2H-SiC (space group P63mc) / DFT (PBEsol) / bulk modulus 223 GPa; vs experiment: SiC (cubic, F-43m): bulk modulus = 225 GPa
hcp Mg / DFT (PBE) / volume 22.8 Å³ per atom; vs experiment: volume = 23.79 Å³/atom (diffraction)
Zn2HgTe3 (space group I-4m2, No. 119) / Stillinger-Weber (force field) / lowest optical phonon at the zone centre (negative if imaginary) 51.46 cm⁻¹
CaWO4 (space group I41/amd) / DFT (PBEsol) / bulk modulus 79 GPa; vs experiment: CaWO4 (scheelite, I41/a): bulk modulus = 76.5 GPa (single crystal, 298 K, adiabatic)
GaAs / DFT (PBEsol) / lattice constant a 5.690 Å / density 5.216 g/cm³ / mean distance to the nearest neighbour 2.464 Å / shortest distance from As to its first shell of neighbours 2.464 Å / longest distance from As to its first shell of neighbours 2.464 Å; vs experiment: a = 5.653 Å (zincblende, 300 K), density = 5.32 g/cm³ (cubic, 298 K)
rock-salt LaSe (space group Fm-3m) / DFT (PBE) / volume 28.4 Å³ per atom; vs experiment: volume = 27.60 Å³/atom (diffraction)
Pd2CaP2 (space group Fmmm, No. 69) / DFT-LDA / volume 15.9 Å³ per atom
CdMg2 (space group Cmcm, No. 63) / DFT (PBEsol) / volume 20.9 Å³ per atom
CoCuGa2 (space group Fm-3m), on the lattice of CoCuAl2 / DFT (PBEsol) / mean distance to the nearest neighbour 2.500 Å / mean distance from the Ga site to its 8 nearest neighbours 2.500 Å
fluorite CdF2 (space group Fm-3m, No. 225), at 2.5 GPa / PET-OMAD-S (machine-learned potential) (remark: without LO-TO splitting) / highest zone-center phonon 313 cm⁻¹; vs experiment: CdF2 (Fm-3m) at ambient pressure: highest zone-centre phonon = 315 cm⁻¹ (300 K, Raman scattering)
Al3RhCo2 (space group P-3m1, No. 164) / PET-OMAD-S (machine-learned potential) / transverse speed of sound in a polycrystal 3.751 km/s / elastic Debye temperature 544.2 K
NaKTe (space group P4/nmm, No. 129) / PET-OMAD-S (machine-learned potential) / volume 34.1 Å³ per atom; vs experiment: NaKTe (Pnma): volume = 33.78 Å³/atom (diffraction)